Task: estimate the HSE06+D3 result for trifluorophosphine (space group R3m).
Answer: heat of formation -2.43 eV/atom

Q: What does DFT (r2SCAN) give for ScHfTi (space group P-6m2)?
A: The spin polarization of the current (negative for minority spin) is 0.00 %, the min. plasma freq. over all directions is 2.27 eV, the maximum plasma frequency over all directions is 3.31 eV, the resistivity–MFP product is 18.5 10⁻¹⁶ Ω m², the resistivity–mean free path product along the most favorable axis is 12.9 10⁻¹⁶ Ω m² and the highest ρλ among the transport axes is 23.6 10⁻¹⁶ Ω m².

Task: estimate the r2SCAN+U result for CsVO₂ (space group I4̄2d).
Answer: crystal density 4.74 g/cm^3 and energy above the lowest-energy combination of other phases 111 meV per atom

Task: estimate the DFT (r2SCAN) result for Ti3Sn11O7 (space group P21).
Answer: average volume per atom 23.4 Å³ per atom

Task: estimate the r2SCAN+rVV10 result for ordered Mg₀.₇₅Cd₀.₂₅Po (space group I4̄2m).
Answer: κL along a at 300 K (BTE, r2SCAN) 3.01 W/mK, κph(300 K) parallel to b from the Peierls–Boltzmann equation at the r²SCAN level 3.01 W/mK, lattice thermal conductivity along the c axis at 300 K (BTE, r2SCAN) 2.99 W/mK, cutoff MFP giving half of the total lattice thermal conductivity at 300 K by the BTE with the r2SCAN meta-GGA 154.8 nm, average lattice thermal conductivity κL at 300 K without isotope scattering (Boltzmann transport equation, r2SCAN) 3.02 W/mK and 4ph share of heat-carrying phonon scattering at T = 300 K in vdW-corrected r2SCAN 29 %

Q: What does DFT (r2SCAN) give for ScTaO4 (space group Cmmm)?
A: The energy above the lowest-energy combination of other phases is 52 meV per atom.

Q: What does hybrid DFT (HSE06) give for BeCo₂O₄ (space group Fd3̄m) (temperature: 300)?
A: The phonon thermal conductivity along c at 300 K from Boltzmann transport calculations with the HSE06 hybrid functional is 75.96 W/mK.

Task: estimate the r2SCAN+rVV10 result for KBa₃Hf₂Nb₂O₁₂ (space group P4/mmm).
Answer: b-axis plasma energy ħω_p 2.53 eV, plasma energy along the c direction 0.23 eV and maximum plasma frequency over all directions 2.53 eV

Task: estimate the DFT (r2SCAN) result for the (312) surface plane of CuAl2-type Ta₂Ni (space group I4/mcm) (spin polarization neglected).
Answer: surface energy σ 2.93 J/m²

Task: estimate the r2SCAN+U, with HSE06's ε∞ result for trirutile Ta₂VO₆.
Answer: maximum phonon frequency ω_max at Γ (with NAC) 850 cm⁻¹ and largest principal refractive index 2.51

In experiments on CdCl2 (R-3m), the volume is 24.94 Å³/atom (diffraction).
Task: estimate the HSE06+D3 result for cadmium(II) chloride (space group R3̄m).
Answer: average volume per atom 24.4 Å³ per atom

Task: estimate the DFT (r2SCAN) result for the (100) surface plane of ZGP (space group Pna2₁).
Answer: surface energy σ 0.79 J/m²

Q: What does DFT (r2SCAN) give for the (001) surface plane of Na₂Cd₃GeTe₃Se₃ (space group P1)?
A: The surface energy σ is 0.23 J/m².

Task: estimate the phonons at Γ and the response to a field (r2SCAN+rVV10) result for rhombohedral Bi2Te3 (space group R-3m) (temperature: 600, bands: hse06, carriers: holes, doping: 19).
Answer: AMSET input static dielectric constant ε0 73.5 and effective polar optical phonon energy ħω_po 16 meV

Task: estimate the hybrid DFT (HSE06) result for BaBi₃Ge₃As₅O₂₄ (space group P3).
Answer: theoretical bandgap 3.69 eV

Task: estimate the DFT-PBEsol result for CaLaAlSi₂ (space group Pnma).
Answer: theoretical bandgap 0.00 eV

Q: What does r2SCAN+rVV10 give for magnesium indium selenide (space group R3̄m)?
A: The theoretical bandgap is 0.85 eV.

Q: What does DFT (r2SCAN) give for Na₂LiAu₂Sn₂ (space group P4̄m2)?
A: The width of the transparency window above the lowest plasmon is 0.00 eV, the hyperbolic window width ΔE is 0.00 eV, the CIELAB chroma is 51, the color coordinate L* is 81, the CIE a* is 5 and the b* is 51.

Q: What does r2SCAN+rVV10 give for the (0001) surface of Cu2VTe2 (space group P-3m1)?
A: The surface energy σ is 0.38 J/m².

Task: estimate the strained cells' stresses (r2SCAN) result for half-Heusler titanium cobalt antimonide (space group F4̄3m).
Answer: longitudinal modulus used as AMSET input 267 GPa

Task: estimate the Boltzmann equation in the hybrid HSE06 result for Li₆TaSe₄Br₃ (space group R3) (temperature: 300).
Answer: average κL at 300 K (HSE06, BTE) 2.34 W/mK, LTC in the most thermally resistive direction at 300 K from the phonon Boltzmann equation at the HSE06 level 2.31 W/mK, κL,max/κL,min at 300 K (HSE06, BTE) 1.02, mean fractional phonon linewidth ⟨Γ/ω⟩ at T = 300 K from HSE06 2.8 % and wave-like tunneling fraction of κL at 300 K from the Boltzmann transport equation with HSE06 6.10 %

Task: estimate the r2SCAN+U with the gap of HSE06, with independent particles result for Ni₅Pd₃O₁₂ (space group R3) (gap: HSE06, wavelength: 328, period: 90, width: 27, height: 135).
Answer: index of refraction of the film at 328 nm 3.32 and film k at 328 nm 1.89

Q: What does r2SCAN+rVV10 give for ordered Mg₀.₁₂₅Cd₀.₈₇₅Te₂ (space group R3̄)?
A: The heat of formation is -0.36 eV/atom.

Q: What does HSE06+D3 give for baddeleyite titania?
A: The net magnetization is 0.00 μB per atom.

Task: estimate the r2SCAN+U result for YCrGeO₅ (space group Pbam).
Answer: net magnetization 0.00 μB per atom

Q: What does DFT (r2SCAN) give for Ag2AuSb (space group I4/mmm)?
A: The shear modulus of elasticity is 12 GPa and the modulus of elasticity is 35 GPa.

Q: What does r2SCAN+rVV10 give for Pd₂Se₃ (space group Pmmn)?
A: The net magnetization is 0.00 μB per atom.

Task: estimate the r2SCAN, harmonic result for Ta₄PtP (space group P4/mcc) (element: Pt).
Answer: r2SCAN-calculated lowest optical vibrational frequency at Γ (minus sign for imaginary modes) 65 cm⁻¹, r2SCAN wavenumber of the highest optical mode at Γ excluding the non-analytical term 384 cm⁻¹, r2SCAN minimum phonon frequency ω_min over cell-doubling modes (< 0 if imaginary) 30 cm⁻¹, frequency of the most unstable phonon mode from r2SCAN (negative, or 0 if all modes are stable) 0 cm⁻¹, maximum phonon frequency (r2SCAN) 384 cm⁻¹ and mean vibrational frequency from the r²SCAN functional 160 cm⁻¹

Q: What does DFT (r2SCAN) give for Tb₂NiZnGe₂H₄ (space group P6̄m2) (remark: 4f moments left out)?
A: The net magnetization is 0.00 μB per atom.

As measured, Ca3BiN (Pm-3m) has a volume of 23.36 Å³/atom (diffraction).
Q: What does DFT (r2SCAN) give for cubic antiperovskite Ca₃BiN?
A: The average volume per atom is 23.3 Å³ per atom.

Q: What does DFT (r2SCAN) give for the (110) surface plane of NiIr₃ (space group Pm3̄m)?
A: The E_vac − EF is 5.00 eV.

Task: estimate the vdW-DF-cx result for Na₄Ca₂LaN₂ (space group P3̄m1).
Answer: net magnetization 0.00 μB per atom